First-principles data

formula	space group	method	result	lab value
rock-salt strontium oxide	-	SCAN	volume 17.0 Å³/atom	volume = 17.19 Å³/atom (298 K, diffraction)
Fe4Ni	Fmmm	r2SCAN meta-GGA	density 8.13 g/cm³; energy above competing phases 36 meV/atom; cohesive energy 4.68 eV/atom; states at Fermi level 0.77 per eV per atom	-
Cu$_2$BeSiTe$_4$	I-42m	HSE06 hybrid DFT	calculated band gap 0.82 eV	-
ZnAlON	Pmc2$_1$	AFQMC on cohesion (against r2SCAN)	correction by AFQMC to the cohesive energy 0.00 eV per atom	-